Q: What does DFT (r2SCAN) give for Zr6CoIn2 (P-62m, no. 189)?
A: The volume per atom is 21.5 Å^3/atom.

Q: What does GAM give for the (110) surface of Pt5Pd (P4/mmm) (5.9 Å film)?
A: The work function φ is 5.33 eV.

Task: estimate the DFT (PBEsol) result for Nb2V3Fe (P6_3/mmc, no. 194).
Answer: lowest zone-center optical phonon frequency (negative if imaginary) 116.2 cm^-1

Task: estimate the r2SCAN+rVV10 result for Mg6Y2Zr (11-20) (P6/mmm, no. 191) (8.9 Å film) (remark: doubtful: it includes the strain energy of another functional's geometry).
Answer: surface energy σ 1.10 J m-2

Q: What does hybrid DFT (HSE06) give for Ga2PBi (110) (I-42d, no. 122) (8.3 Å film)?
A: The EA is 3.56 eV.

Q: What does r2SCAN+D3(BJ)-ATM give for LaYCu2Si2 (11-20) (P-3m1, no. 164) (6.2 Å film) (remark: doubtful: the cells may differ in a second way, such as a distortion that only some of them made, so their differences needn't come from the stated change)?
A: The work function φ is 3.82 eV.

Q: What does DFT (PBEsol) give for SrPtH4 (Immm)?
A: The ε_s is 12.3.

Q: What does DFT (PBEsol) give for MgMnGe (100) (P4/nmm, no. 129) (7.7 Å film)?
A: The density of electronic states g(E) within roughly 0.2 eV on either side of the Fermi level is 0.649 states/eV per atom, the spin polarisation of the electronic states near the Fermi level is -0.40 % and the highest spin magnetic moment among all atomic sites is 2.647 Bohr magnetons.

Task: estimate the DFT (r2SCAN) result for TiO2 (P63/mmc).
Answer: volume per atom 24.3 Å^3/atom
Experimentally, TiO2 (P42/mnm) has a volume of 10.39 Å³/atom (300 K, diffraction).

Q: What does hybrid DFT (HSE06) give for a Zn_Al center (6-fold site) in a sheet of Al2S3 (1 in 8)?
A: The calculated largest spacing between adjacent energy levels near the Fermi level is 3.262 eV, the calculated E_LUMO − E_HOMO is 0.121 eV, the net spin magnetic moment per cell is 1 Bohr magnetons and the highest spin magnetic moment among all atomic sites is 0.193 Bohr magnetons.

Q: What does DFT (PBEsol) give for BeMg2TeSeS (Cm, no. 8)?
A: The ΔE_mix vs. Cm BeMg2Te2Se and Cm BeMg2SeS2 is -16.76 meV atom⁻¹.

Q: What does PBEsol+DMFT give for a neutral S vacancy (site 2 of 4) in Ta2WVS8 (Imm2) (24-atom cell)?
A: The long-time d-shell moment in the paramagnet (maximum over sites) is 0.371 Bohr magnetons and the max. d-shell μ_inst is 1.853 Bohr magnetons.